Calculated properties

[HSE06@PBE] 3R-WS2 (space group R3m), +1.6% uniaxial strain along [11-20], other dimensions held: calculated minimum direct band gap = 2.318 eV; vs lab value: unstrained WS2 (3R, R3m): smallest direct gap = 2.06 eV (77 K, A exciton transition energy, exciton binding not added)
[DFT (r2SCAN)] KCaWNbO6 (space group F-43m), P = 2.5 GPa: volume = 12.3 Å^3/atom
[PBE+D3(BJ)] hafnium(IV) telluride (HfTe2) (space group P-3m1), uniaxial strain ∥ [0001]: +2.4% (remark: without LO-TO splitting): top zone-centre optical mode = 183 1/cm
[AM05] Heusler LiPd2Ge (space group Fm-3m): elastic stiffness constant C44 = 78.07 GPa, Poisson's ratio from the Hill-averaged bulk and shear moduli = 0.394
[DFT (PBEsol)] InGa2N3 (indium gallium nitride) (space group Cmc21): volume = 12.6 Å^3/atom
[DFT (PBEsol)] KCuH3 (potassium copper hydride) (space group I4/mcm), ε = +2.4% along [110], all other strain components zero (remark: doubtful: the cells may differ in a second way, such as a distortion that only some of them made, so their differences needn't come from the stated change): average nearest-neighbor distance = 1.824 Å
[PET-OMat-S (machine-learned potential)] Mo5Ge3 (space group P63/mcm): ΔE_f = 0.00 eV per atom
[DFT (r2SCAN)] yttrium orthotantalate (YTaO4) (space group P-4m2), P = 4 GPa: calculated E_gap = 2.78 eV; vs lab value: YTaO4 (phase not stated) at ambient pressure: optical gap = 5.1 eV (absorbance spectrum)
[PBE+D3(BJ)] Hf3V2S2Se8 (space group P3m1), ε = +2.4% along [1-100], all other strain components zero: average nearest-neighbor distance = 2.567 Å, shortest V–neighbor distance in the first coordination shell = 2.401 Å, longest V bond length in the first coordination shell = 2.574 Å
[DFT (PBEsol)] AlB2N2P (space group Imm2) (remark: doubtful: the k-mesh, or the interpolation on it, may be too coarse): unit-cell edge length a = 2.558 Å
[DFT (PBE)] Pb2ScBiO6 (lead scandium bismuth oxide) (space group P4/mmm): volume = 14.8 Å^3/atom
[DFT (PBEsol)] Ga2AsBi (space group P3m1) (remark: without LO-TO splitting): top zone-centre optical mode = 245 1/cm
[PET-OMAD-S (machine-learned potential)] tetragonal perovskite barium metatitanate: volume = 12.7 Å^3/atom; vs lab value: volume = 12.86 Å³/atom (diffraction)
[PET-OMAD-S (machine-learned potential)] ZrN (space group P63/mmc), -3% biaxial strain in the (0001) plane: lowest ω_opt(Γ) (< 0 if imaginary) = 184.8 1/cm
[DFT (r2SCAN)] corundum-type Mg4Ta2O9: unit-cell edge length a = 5.151 Å, unit-cell edge length c = 14.03 Å, mass per unit volume = 6.214 g/cm^3, average nearest-neighbor distance = 1.966 Å, shortest Ta–neighbor distance in the first coordination shell = 1.906 Å, longest Ta bond length in the first coordination shell = 2.120 Å; vs lab value: a = 5.17, c = 14.143 Å (Nb2Mn4O9 type)
[DFT (PBE)] LaNiBN (space group P4/nmm), under biaxial strain of +3% in the (100) plane: volume = 13.5 Å^3/atom; vs lab value: unstrained LaNiBN (P4/nmm): volume = 13.29 Å³/atom (diffraction)
[PBE+D3(BJ)] Ge4S5Se3 (space group Pm): average of the 6 shortest interatomic distances from the Ge site = 2.474 Å
[PBE+D3(BJ)] WMo3S6Se2 (space group P3m1), (0001) plane strained biaxially by +3%, remaining dimensions unchanged: strain energy E_s = 24.94 meV/atom, average in-plane stress (tensile positive) = 7.248 GPa
[DFT (r2SCAN)] NaLi3H4 (sodium lithium hydride) (space group Pmmm): calculated minimum direct band gap = 4.104 eV
[PET-OMat-S (machine-learned potential)] Ga3NAs2 (space group I-4m2): volume = 19.1 Å^3/atom
[DFT (PBEsol)] CdZnSe2 (cadmium zinc selenide) (space group P3m1), under biaxial strain of +0.5% in the (0001) plane: strain energy E_s = 0.261 meV/atom, average in-plane stress (tensile positive) = 0.477 GPa
[DFT-LDA] molybdenum diarsenide (MoAs2) (space group I4/mmm): average DOS within approximately ±0.2 eV of the Fermi level = 0.677 states/eV per atom, mean magnitude of the group velocity on the Fermi surface = 5.569 10⁵ m/s
[PBE+D3(BJ)] aurivilliusite (Hg2OI), uniaxial strain ∥ [100]: +0.8%: unit-cell edge length a = 18.06 Å, unit cell dimension b = 7.005 Å, unit-cell edge length c = 6.642 Å, mass per unit volume = 8.777 g/cm^3, average nearest-neighbor distance = 2.386 Å, shortest O–neighbor distance in the first coordination shell = 2.138 Å; vs lab value: Hg2OI (C2/c): a = 17.603, b = 6.981, c = 6.701 Å (crystal structure determination, on the paper's own axes)
[RPBE] La2RuAlO6 (lanthanum ruthenium aluminum oxide) (space group P4/mmm), P = 3 GPa: average DOS within approximately ±0.2 eV of the Fermi level = 0.352 states/eV per atom
[DFT (r2SCAN)] Ru4GeSi3 (space group R3), uniaxial strain ∥ [0001]: +2.4%: unit-cell edge length a = 6.650 Å, unit-cell edge length c = 8.492 Å, mass per unit volume = 8.597 g/cm^3, average nearest-neighbor distance = 2.397 Å, shortest Si–neighbor distance in the first coordination shell = 2.383 Å, longest Si bond length in the first coordination shell = 3.049 Å
[SevenNet-l3i5 (machine-learned potential)] lead zirconate titanate 50/50 (Pb2ZrTiO6) (space group P4/mmm): ΔE_f = -2.32 eV per atom
[DFT (PBEsol)] rock-salt barium monoselenide (space group Fm-3m): volume = 35.1 Å^3/atom; vs lab value: volume = 35.94 Å³/atom (diffraction)
[revTPSS] Zn2SSe (space group Cm): calculated minimum direct band gap = 1.885 eV
[revPBE+D3] ZnSnSb2 (space group I-42d): calculated E_gap = 0.00 eV; vs lab value: band gap = 0.4 eV (chalcopyrite, 298 K)
[DFT (PBEsol)] Cs2PbSnCl6 (cesium lead tin chloride) (space group P4/mmm): reciprocal of the direction-averaged inverse hole effective mass = 0.149 m_e
[rigid-ion Morse (force field)] GeSi2O6 (space group C2), under biaxial strain of +0.5% in the (001) plane: strain energy E_s = 0.159 meV/atom, average in-plane stress (tensile positive) = 0.366 GPa
[PBE+D3(BJ)] In3GaSe2S2 (space group P3m1), under biaxial strain of -2.4% in the (0001) plane: perpendicular strain ε_⊥ along the (0001) normal = 1.422 %